HSE run on ordered Ga₀.₄Al₀.₆P [I4̄m2], at 1.5 GPa finished: theoretical band gap = 2.26 eV
AM05 run on MgBi₂TiS₆ [R3] finished: theoretical band gap = 0.79 eV
GGA-PBE run on Cd₄SSeTe₂ [P2/m] finished: theoretical band gap = 0.00 eV
GGA-PBEsol run on Ag₃Cu₃Sn₂ [R3m], on the lattice of Ni3Cu3Sn2 finished: theoretical band gap = 0.00 eV
PBE0@PBE run on Na₂TaNbO₆ [R3], +1.5% biaxial strain in the (0001) plane finished: theoretical band gap = 6.86 eV
TPSS run on molybdenum diboride (MoB₂) [P6₃/mmc], at 8 GPa finished: theoretical band gap = 0.00 eV [expt.: MoB2 (hexagonal, P6/mmm) at ambient pressure: band gap = 0 eV (metallic, no gap)]
PBE0 run on zinc-blende gallium arsenide finished: theoretical band gap = 1.46 eV [expt.: band gap = 1.42 eV (zincblende, 300 K, spectroscopic ellipsometry)]
r²SCAN run on B3 aluminum phosphide finished: theoretical band gap = 1.92 eV [expt.: band gap = 2.5 eV (4 K, excitonic edge of the indirect gap)]
r²SCAN run on Al2S3 [P-3m1] finished: theoretical band gap = 1.40 eV [expt.: Al2S3 (P61): band gap = 4.1 eV]
TPSS run on In₅GaSe₆, 2D form, +4.8% biaxial strain in its plane finished: theoretical band gap = 0.83 eV
r²SCAN run on Sn2PbZrO6 [Fm-3m] finished: theoretical band gap = 2.15 eV
B3LYP run on Hf2ZrSiSe8 [Amm2] finished: theoretical band gap = 0.89 eV
PBEsol+D3 run on Hg2AsI [R3m], on the lattice of Cd2AsI finished: theoretical band gap = 0.00 eV
GGA-PBE run on wurtzite magnesium oxide finished: theoretical band gap = 3.50 eV [expt.: MgO (rocksalt, Fm-3m): band gap = 7.77 eV (300 K)]
PW91 run on GeHf₂C₂Sn [P3m1] finished: theoretical band gap = 0.00 eV
rev-vdW-DF2 run on Zn2SSe [P-4m2] finished: theoretical band gap = 1.34 eV